Simulation summary

monoclinic SnMgSiGeN4 [Cm], ε_biax = +2% in the (001) plane | DFT (PBEsol) | me*: 0.61 m₀
NbP [I41md], +0.75% biaxial strain in the (001) plane | DFT (PBEsol) | ΔE vs. the undeformed cell: 1.824 meV atom⁻¹ | average in-plane stress (tensile positive): 2.757 GPa
double perovskite La2MnNiO6 [P2_1/c] | PBE+U | magnetization M: 0.50 μB per atom [experiment: saturation moment per atom = 0.439 μB (polycrystal, 5 K, magnetization up to 5 T)]
AlIn4GaTe3Se3, 2D form, in-plane strain: -1.5%, biaxial | DFT (PBEsol) (remark: doubtful) | ionization energy: 5.53 eV
AuHO [Aem2], -2.4% biaxial strain in the (100) plane | CHGNet 0.3.0+D3(BJ) (machine-learned potential) | volume per atom: 12.0 A^3/atom
Fe2PtNi [Pmmm] | MACE-MPA-0 (machine-learned potential) | volume per atom: 12.9 A^3/atom
tetragonal Cs6FeZnCl10 [I-42m] | PET-OMat-S (machine-learned potential) | bulk modulus B0: 11 GPa
hexagonal TaS [P-6m2] | DFT-LDA | formation energy: -0.98 eV/atom
monoclinic PtIr3 [P2/m], constrained to the PtNi3 lattice | LAK | computed Eg: 0.00 eV
zincblende InSb [F-43m], uniaxially strained by +2.4% along [111] | DFT (r2SCAN) | volume per atom: 35.7 A^3/atom [experiment: unstrained InSb (F-43m): volume = 33.98 Å³/atom (diffraction)]
Ga2InP2Sb [P3m1] | DFT (PBE) | theoretical density: 4.723 g/cm3 | average distance from each atom to its closest neighbor: 2.452 Å | a: 4.170 Å | c-axis length: 10.23 Å | mean In-site bond distance (CN = 4): 2.637 Å
α-Ti [P6_3/mmc] | DFT (PBE) | theoretical density: 4.596 g/cm3 | average distance from each atom to its closest neighbor: 2.873 Å | a: 2.933 Å | c-axis length: 4.643 Å | mean Ti-site bond distance (CN = 12): 2.903 Å [experiment: density = 4.5 g/cm³ (wire), a = 2.95, c = 4.686 Å]
MnFeC2O6 [R-3] | MACE-MPA-0 (machine-learned potential) | lowest optical phonon frequency at Γ (imaginary shown as negative): 136.1 cm⁻¹
hexagonal InTe [P6_3/mmc] | PET-OMAD-S+D3(BJ) (machine-learned potential) | bulk modulus B0: 29 GPa [experiment: InTe (I4/mcm): bulk modulus = 28.7 GPa (high-pressure diffraction)]
orthorhombic Pt3Zn3AlSn [Amm2], under an applied pressure of 3 GPa | DFT (PBE) | volume per atom: 15.6 A^3/atom
hexagonal LiZnC12 [P6/mmm] | DFT (PBEsol) (remark: doubtful: it relaxed to a cell whose proportions differ from the given one's by over 8%) | volume per atom: 11.6 A^3/atom